First-principles data

Bi2CaMgRb2 [P-4m2] was studied in HSE06, where its a-axis lattice constant equals 5.198 Å, its lattice parameter c equals 8.767 Å, its D_calc equals 4.580 g/cm3 and its mean nearest-neighbour (NN) spacing equals 3.392 Å.
Experimentally, C6Cl2N2S4 (P21/c) has a = 3.85, b = 7.958, c = 15.528 Å (293 K, X-ray diffraction, on the paper's own axes). C6Cl2N2S4 [P21/c] (under 4 GPa) was studied in r2SCAN+D3(BJ), where its a-axis lattice constant equals 3.510 Å, its cell parameter along the b axis equals 7.513 Å, its lattice parameter c equals 15.20 Å, its D_calc equals 2.509 g/cm3, its mean nearest-neighbour (NN) spacing equals 1.486 Å and its shortest center-to-vertex distance in the S coordination polyhedron equals 1.626 Å.
Within r2SCAN+rVV10, PtSe6SnTi [P312] (under 4 GPa) is found to have an a-axis lattice constant of 6.329 Å, a lattice parameter c of 5.686 Å, a D_calc of 7.034 g/cm3, a mean nearest-neighbour (NN) spacing of 2.540 Å, a shortest center-to-vertex distance in the Ti coordination polyhedron of 2.561 Å and a distance from titanium to the furthest atom in its first coordination sphere of 2.561 Å.
AlFe2Ir2SnTi2 [P-4m2] (uniaxially strained by -3% along [110]) was studied in r²SCAN, where its a-axis lattice constant equals 4.186 Å, its lattice parameter c equals 6.378 Å, its D_calc equals 10.96 g/cm3, its mean nearest-neighbour (NN) spacing equals 2.606 Å, its shortest center-to-vertex distance in the Fe coordination polyhedron equals 2.596 Å and its distance from iron to the furthest atom in its first coordination sphere equals 3.332 Å.
KAuS2 [Cmcm] was studied in HSE06, where its a-axis lattice constant equals 5.409 Å, its cell parameter along the b axis equals 13.67 Å, its lattice parameter c equals 6.958 Å, its D_calc equals 3.875 g/cm3 and its mean nearest-neighbour (NN) spacing equals 2.582 Å.
SnPt3Te8 [P2/m] (-4.5% biaxial strain in the (010) plane) was studied in r²SCAN, where its a-axis lattice constant equals 6.731 Å, its cell parameter along the b axis equals 4.169 Å, its lattice parameter c equals 11.15 Å, its D_calc equals 9.156 g/cm3, its mean nearest-neighbour (NN) spacing equals 2.694 Å and its shortest center-to-vertex distance in the Sn coordination polyhedron equals 2.835 Å.
Within PBEsol, Zr2FePd [P4/mmm] (spins parallel) is found to have an a-axis lattice constant of 3.181 Å, a lattice parameter c of 6.633 Å, a D_calc of 8.531 g/cm3 and a mean nearest-neighbour (NN) spacing of 2.760 Å.
Within r²SCAN, full-Heusler Pd2SbY is found to have an a-axis lattice constant of 6.772 Å, a D_calc of 9.059 g/cm3 and a mean nearest-neighbour (NN) spacing of 2.932 Å.
PdPt2AgO6 [Cmmm] was studied in r²SCAN, where its a-axis lattice constant equals 7.229 Å, its cell parameter along the b axis equals 10.34 Å, its lattice parameter c equals 3.135 Å, its D_calc equals 9.925 g/cm3, its mean nearest-neighbour (NN) spacing equals 2.034 Å and its shortest center-to-vertex distance in the Ag coordination polyhedron equals 2.301 Å.
Experiment gives unstrained AlCV2 (MAX phase, P63/mmc) a = 2.91, c = 13.1 Å (single crystal). Experiment gives unstrained AlCV2 (P63/mmc) a density of 4.81 g/cm³ (polycrystal). Within r²SCAN, AlCV2 MAX phase ((11-20) in-plane biaxial strain of -1.6%) is found to have an a-axis lattice constant of 2.859 Å, a lattice parameter c of 12.91 Å, a D_calc of 5.055 g/cm3, a mean nearest-neighbour (NN) spacing of 2.165 Å, a shortest center-to-vertex distance in the V coordination polyhedron of 1.992 Å and a distance from vanadium to the furthest atom in its first coordination sphere of 2.011 Å.
In experiments on La2O3 (P-3m1), a = 3.937, c = 6.132 Å (P-3m1 lanthanum oxide, powder XRD) and the density is 6.51 g/cm³ (approximate). hexagonal La2O3 [P-3m1] was studied in HSE06, where its a-axis lattice constant equals 3.917 Å, its lattice parameter c equals 6.137 Å, its D_calc equals 6.634 g/cm3, its mean nearest-neighbour (NN) spacing equals 2.429 Å, its shortest center-to-vertex distance in the La coordination polyhedron equals 2.355 Å and its distance from lanthanum to the furthest atom in its first coordination sphere equals 2.724 Å.
Within PBEsol, TiGaF6 [R-3] (remark: doubtful) is found to have an a-axis lattice constant of 5.115 Å, a lattice parameter c of 13.45 Å and a mean nearest-neighbour (NN) spacing of 1.909 Å.
CdHgZn2Se4 [Pm] was studied in PBEsol, where its a-axis lattice constant equals 5.873 Å, its cell parameter along the b axis equals 4.134 Å, its lattice parameter c equals 8.334 Å, its D_calc equals 6.235 g/cm3, its mean nearest-neighbour (NN) spacing equals 2.488 Å and its β angle of the conventional unit cell equals 90.06 degrees.
Experimentally, MoS2 (R3m) has a = 3.16, c = 18.45 Å (molybdenite-3R) and a density of 5.0098 g/cm³ (3R, single crystal). Within HSE06+D3, 3R-MoS2 [R3m] is found to have an a-axis lattice constant of 3.136 Å, a lattice parameter c of 18.64 Å, a D_calc of 5.024 g/cm3, a mean nearest-neighbour (NN) spacing of 2.381 Å, a shortest center-to-vertex distance in the Mo coordination polyhedron of 2.381 Å and a distance from molybdenum to the furthest atom in its first coordination sphere of 2.381 Å.
Within PBEsol, Al5FeMn4 [P4/mmm] is found to have an a-axis lattice constant of 2.794 Å, a lattice parameter c of 15.89 Å, a D_calc of 5.495 g/cm3 and a mean nearest-neighbour (NN) spacing of 2.519 Å.
ordered YNi4Si0.5Ge0.5 [Immm] ((001) in-plane biaxial strain of +2%) was studied in r²SCAN, where its a-axis lattice constant equals 5.119 Å, its cell parameter along the b axis equals 8.047 Å, its lattice parameter c equals 8.076 Å, its D_calc equals 7.468 g/cm3, its mean nearest-neighbour (NN) spacing equals 2.432 Å and its shortest center-to-vertex distance in the Ni coordination polyhedron equals 2.354 Å.
Within r²SCAN, ZnCdHg3S2Te3 [Pm] (+0.5% biaxial strain in the (001) plane) is found to have an a-axis lattice constant of 7.662 Å, a cell parameter along the b axis of 4.407 Å, a lattice parameter c of 18.08 Å, a D_calc of 6.744 g/cm3, a mean nearest-neighbour (NN) spacing of 2.618 Å and a shortest center-to-vertex distance in the S coordination polyhedron of 2.323 Å.
MoNb2Te6 [C2/m] ((100) in-plane biaxial strain of +1%) was studied in r2SCAN+D3(BJ), where its a-axis lattice constant equals 17.44 Å, its cell parameter along the b axis equals 3.671 Å, its lattice parameter c equals 8.159 Å, its D_calc equals 7.166 g/cm3, its mean nearest-neighbour (NN) spacing equals 2.725 Å and its shortest center-to-vertex distance in the Nb coordination polyhedron equals 2.648 Å.
Experimentally, unstrained In2Se4Zn (defect chalcopyrite, I-4) has a density of 5.44 g/cm³. Within HSE06+D3, In2Se4Zn [R3m] ((0001) in-plane biaxial strain of +2%) is found to have an a-axis lattice constant of 4.125 Å, a lattice parameter c of 38.30 Å, a D_calc of 5.392 g/cm3, a mean nearest-neighbour (NN) spacing of 2.576 Å, a shortest center-to-vertex distance in the Se coordination polyhedron of 2.449 Å and a distance from selenium to the furthest atom in its first coordination sphere of 2.848 Å.
Measurements on S3Sb2 (Pnma) find a = 11.311, b = 3.836, c = 11.229 Å (diffraction, on the paper's own axes). Measurements on unstrained S3Sb2 (orthorhombic, Pnma) find a density of 4.6 g/cm³. stibnite S3Sb2 [Pnma] (uniaxially strained by +1.5% along [001]) was studied in r2SCAN+D3(BJ), where its a-axis lattice constant equals 11.39 Å, its cell parameter along the b axis equals 3.823 Å, its lattice parameter c equals 11.32 Å, its D_calc equals 4.575 g/cm3, its mean nearest-neighbour (NN) spacing equals 2.501 Å and its shortest center-to-vertex distance in the Sb coordination polyhedron equals 2.465 Å.
When AgF6S16Sb (C2/c) is measured, a = 17.535, b = 7.846, c = 15.675 Å (single crystal, single-crystal X-ray diffraction, on the paper's own axes). AgF6S16Sb [C2/c] (under 2 GPa) was studied in r2SCAN+D3(BJ), where its a-axis lattice constant equals 16.52 Å, its cell parameter along the b axis equals 7.616 Å, its lattice parameter c equals 15.12 Å, its D_calc equals 3.066 g/cm3, its mean nearest-neighbour (NN) spacing equals 2.026 Å and its shortest center-to-vertex distance in the Sb coordination polyhedron equals 1.889 Å.
Experimentally, unstrained MoP (P-6m2) has a density of 7.34 g/cm³. Experimentally, unstrained MoP (WC type, hexagonal, P-6m2) has a = 3.23, c = 3.207 Å. Within r²SCAN, MoP [P-6m2] (-2% biaxial strain in the (11-20) plane) is found to have an a-axis lattice constant of 3.201 Å, a lattice parameter c of 3.117 Å, a D_calc of 7.485 g/cm3, a mean nearest-neighbour (NN) spacing of 2.420 Å, a shortest center-to-vertex distance in the P coordination polyhedron of 2.420 Å and a distance from phosphorus to the furthest atom in its first coordination sphere of 2.436 Å.
When O3PbZr (Pm-3m) is measured, a = 4.15 Å (cubic, 573 K) and the density is 7.9826 g/cm³ (cubic perovskite, 520 K, X-ray density from lattice constant). cubic perovskite O3PbZr was studied in HSE06, where its a-axis lattice constant equals 4.151 Å, its D_calc equals 8.044 g/cm3 and its mean nearest-neighbour (NN) spacing equals 2.247 Å.
Within PBEsol, ordered AlP0.5As0.5 [Pmn21] (uniaxially strained by +2.4% along [010]) is found to have an a-axis lattice constant of 3.906 Å, a cell parameter along the b axis of 13.95 Å, a lattice parameter c of 6.431 Å, a D_calc of 3.031 g/cm3, a mean nearest-neighbour (NN) spacing of 2.402 Å and a shortest center-to-vertex distance in the As coordination polyhedron of 2.445 Å.